First-principles data

TaVS5 in Pm, at 6 GPa by SCAN => density of states within about 0.2 eV of the Fermi level 0.309 states/eV per atom, largest spin moment on one atom 0.275 μB
PtNi₄Cu₅ in P4/mmm by DFT-PBEsol => formation energy 0.1 eV per atom
HfTi3Si4 in Pm, +2.4% biaxial strain in the (001) plane, other dimensions held by DFT-PBE => mean distance to the nearest neighbour 2.559 Å, shortest distance from Si to its first shell of neighbours 2.461 Å, longest distance from Si to its first shell of neighbours 2.884 Å
Si₅C₃ in P4̄3m, under biaxial strain of -1.5% in the (001) plane by non-SCC DFTB (tight binding) => lowest optical phonon at the zone centre (negative if imaginary) -178.4 cm⁻¹
wurtzite beryllium selenide by PBEsol+D3 => volume 17 Å³ per atom
Tl₂TeO₃ (thallium(I) tellurite) in C2/m by DFT-PBEsol => volume 21 Å³ per atom [lab value: Tl2TeO3 (Pban): volume = 20.07 Å³/atom (diffraction)]
Ba2SnTiO6 in P4mm by DFT-PBE => calculated band gap 2.2 eV
L10 TiGa, under biaxial strain of +1.2% in the (001) plane by DFT-PBEsol => lowest optical phonon at the zone centre (negative if imaginary) 201.6 cm⁻¹